Computed values

tantalum niobium nitride Ta2NbN3 (#44), (001) plane strained biaxially by -1.2% | DFT-PBEsol | volume: 11 Å³/atom
AgC2Li3O6 (#12), under an applied pressure of 12 GPa | SevenNet-0 (machine-learned potential) | volume: 9 Å³/atom
Ti3Sn (Pm-3m), -0.75% uniaxial strain along [001] | DFT-PBE | volume: 18 Å³/atom
titanium tin oxide TiSnO4 (#65) | DFT (LDA) | volume: 11 Å³/atom
cadmium tin oxide CdSn2O3 (#12) | DFT-r2SCAN | volume: 18 Å³/atom
ScGa2AlN4 (P-42m), +1% biaxial strain in the (001) plane | PET-OMAD-S (machine-learned potential) | volume: 12 Å³/atom
cobalt molybdenum vanadium phosphide Co2MoVP4 (#187), uniaxial strain ε = +1.5% along [0001] | DFT-PBE | volume: 13 Å³/atom
AlTaO4 (aluminium tantalate) (#36) | PET-OMat-S (machine-learned potential) | volume: 12 Å³/atom [measured: AlTaO4 (C2/m): volume 11.73 Å³/atom (diffraction)]
Sn4Si4C5Ge3 (P3m1), +0.75% biaxial strain in the (10-10) plane | rev-vdW-DF2 | volume: 18 Å³/atom
rubidium potassium dysprosium sulfide RbKDy2S4 (#12) | DFT-PBE | volume: 27 Å³/atom
Hf2Ag intermetallic (#139), under an applied pressure of 6 GPa | DFT-PBEsol | volume: 19 Å³/atom
AsBInN (#160) | DFT-PBEsol | volume: 15 Å³/atom
niobium chromium nitride Nb4CrN5 (#166) | PET-OMat-S (machine-learned potential) | volume: 11 Å³/atom
As2Cl2NbSc (#187) | PBE+D3(BJ) | volume: 20 Å³/atom
lead hafnium titanium oxide Pb2HfTiO6 (#123) | DFT-PBE | volume: 14 Å³/atom
ordered Ga0.5Al0.5As (#31) | GFN1-xTB (tight binding) | volume: 23 Å³/atom
RbAu4In2 (I4/mcm), +0.8% uniaxial strain along [001] | DFT-PBEsol | volume: 23 Å³/atom [measured: unstrained RbAu4In2 (I4/mcm): volume 23.06 Å³/atom (293 K, diffraction)]
GeO6SnZn2 (#12), uniaxial strain ε = -1% along [001] | rigid-ion Morse (force field) | volume: 11 Å³/atom
B20 CoGe (P213), at 8 GPa | r2SCAN+rVV10 | volume: 12 Å³/atom
BiCd2NTe6 (#157) | MACE-MPA-0 (machine-learned potential) | volume: 30 Å³/atom
rock-salt tin monotelluride | PET-OMAD-S (machine-learned potential) | volume: 31 Å³/atom [measured: volume 31.45 Å³/atom (diffraction)]
Ni3Cu3Sn2 intermetallic (#6), uniaxial strain ε = -2% along [100] | DFT-PBEsol | volume: 13 Å³/atom
ordered Hf0.5Zr0.5O2 (#31), under an applied pressure of 20 GPa | DFT-r2SCAN | volume: 12 Å³/atom
titanium niobium vanadium oxide Ti2NbVO8 (#35), under an applied pressure of 12 GPa | MACE-MPA-0 (machine-learned potential) | volume: 11 Å³/atom